Computed values

a (100)-oriented alpha-cristobalite SiO2 surface (film 7.6 angstroms in thickness) was studied in DFT-HSE06, where its calculated E_g (direct) equals 7.377 eV. When bulk SiO2 (P42/mnm) is measured, the optical gap is 8.75 eV (single crystal, 290 K, optical absorption threshold).
a (001)-oriented RuNiGeSi surface (space group P2_1/m) (film 19.4 angstroms in thickness) was studied in DFT-PBE, where its work function φ equals 4.51 eV.
Within HSE06@PBE, the (001) surface of rock-salt MgS (space group Fm-3m) (15.5 Å film) is found to have an electron affinity of 2.24 eV.
face-centered cubic Co was studied in revPBE, where its electronic DOS in a window of about ±0.4 eV centered on the Fermi energy equals 1.078 states/eV per atom, its spin polarisation near the Fermi level equals -71.97 % and its maximum atom-resolved spin moment equals 1.707 Bohr magnetons. Experimentally, Co (cubic close-packed (fcc), nanocrystalline, Fm-3m) has an ordered moment of 1.8 μB (film, 21.6 nm, for Co, 300 K, SQUID magnetometry).